DFT results

Calculations on Ti2NbCu6Al3 (P4/mmm, tetragonal) ((001) biaxial strain, ε = -1.5%) with DFT (r2SCAN) yield a mean density of states in a window of roughly ±0.4 eV centred on EF of 0.475 states/eV per atom, a spin polarization near the Fermi level of 8.50 % and a maximum local spin moment of 0.763 μB.
With DFT (PBEsol), we obtain for Ir3Co4 (Immm, orthorhombic) (P = 3 GPa) a maximum first-shell Co–neighbour separation r_max of 2.599 angstrom and a relative volume change of -0.984 %.
With DFT (PBEsol), we obtain for AuAlS2 (I-42d, tetragonal) (remark: without LO-TO splitting) a highest optical phonon frequency at Γ of 439 cm⁻¹.
Calculations on K2PdF3Cl (Amm2, orthorhombic) with DFT (r2SCAN) yield a heat of formation of -2.20 eV atom⁻¹.
With DFT (PBEsol), we obtain for CoAu2Sn2 (P3m1, trigonal) a C33 of 125.0 GPa, a C44 of 39.85 GPa, a Poisson's ratio (Hill) of 0.395, a longitudinal sound velocity vl (polycrystalline) of 3.507 km s⁻¹, a transverse elastic wave velocity in the polycrystal of 1.460 km s⁻¹ and an elastic Debye temperature θD of 184.3 K.
With DFT (PBEsol), we obtain for Mg2HgZnS4 (P3m1) a softest optical mode frequency at q = 0 (negative if unstable) of 29.45 cm⁻¹.
Calculations on Ti2HfS4Se2 (Cm, monoclinic) (P = 2 GPa) with HSE12 yield a computed Eg (direct) of 1.095 eV.
In the lab, unstrained P4S9 (P21/c) shows a volume of 25.03 Å³/atom (diffraction). Calculations on P4S9 (P21/c) (-2% uniaxial strain along [100]) with PET-OMAD-S+D3(BJ) (machine-learned potential) yield a V/N of 21.9 Å³/atom.
With r²SCAN+rVV10, we obtain for HfZrSn2Se2Te6 (Pm) (on the lattice of HfZrTi2Se2Te6) a mean density of states in a window of roughly ±0.4 eV centred on EF of 0.359 states/eV per atom.
Calculations on Mo7Al (Fm-3m, cubic) with WC (remark: doubtful) yield a mean density of states in a window of roughly ±0.2 eV centred on EF of 1.014 states/eV per atom.
Calculations on TiPt3S3Te4Se (Cm, monoclinic) ((100) biaxial strain, ε = +0.8%) with r²SCAN+D3(BJ) yield a mean density of states in a window of roughly ±0.4 eV centred on EF of 0.249 states/eV per atom, an E_strain of 1.199 meV/atom and a direction-averaged in-plane stress σip (positive for tension) of 1.065 GPa.
With EAM (force field), we obtain for Mo5Al2 (R-3m, rhombohedral) (remark: without LO-TO splitting) a highest optical phonon frequency at Γ of 280 cm⁻¹.
With SG4, we obtain for Ca2Au5Al2 (P4/mmm, tetragonal) ((100) biaxial strain, ε = +1%) a V/N of 19.9 Å³/atom.
Calculations on MgHfCo2 (Fm-3m, cubic) with DFT (LDA) yield a heat of formation of -0.27 eV atom⁻¹.
Calculations on AgZnInSe3 (Cm, monoclinic) with DFT (r2SCAN) yield an elastic Debye temperature θD of 200.2 K.
With GAM, we obtain for PdNi5Te6Se2 (R3m, rhombohedral) (ε_biax = +2% in the (0001) plane, all other strains zero) a mean density of states in a window of roughly ±0.4 eV centred on EF of 0.667 states/eV per atom.
Calculations on Xe (P63/mmc, hexagonal) with r²SCAN+D3(BJ)-ATM+SOC yield a CBM effective mass of 0.40 m₀.
With revTPSS, we obtain for ZrO2 (Pca21, orthorhombic) (remark: doubtful) a CBM effective mass of 1.97 m₀.
Calculations on Mg3Zn3Se2Te4 (P3m1) with HSE12s yield a computed VBM–CBM gap of 2.42 eV.
Calculations on NaRhS2 (R3m) with r²SCAN+rVV10 yield a hole effective mass (harmonic mean over directions) of 1.432 m₀.
With DFT (LDA), we obtain for TaPt (Pm-3m, cubic) a heat of formation of -0.28 eV atom⁻¹.
Measurements on unstrained LuTaO4 (P2/c) find a volume of 11.92 Å³/atom (diffraction). With DFT (PBEsol), we obtain for M-type LuTaO4 (C2/c, monoclinic) ((001) biaxial strain, ε = +1%) a V/N of 11.9 Å³/atom.
With vdW-DF2, we obtain for Sr2Rh4NiP3 (P-4m2, tetragonal) a mean density of states in a window of roughly ±0.2 eV centred on EF of 0.751 states/eV per atom, a spin polarization near the Fermi level of 0.20 % and a maximum local spin moment of 0.123 μB.
With SevenNet-0 (machine-learned potential), we obtain for KHF2 (P63/mmc, hexagonal) a C44 of 2.50 GPa, a Poisson's ratio (Hill) of 0.391, a longitudinal sound velocity vl (polycrystalline) of 3.680 km s⁻¹, a transverse elastic wave velocity in the polycrystal of 1.558 km s⁻¹ and an elastic Debye temperature θD of 200.6 K.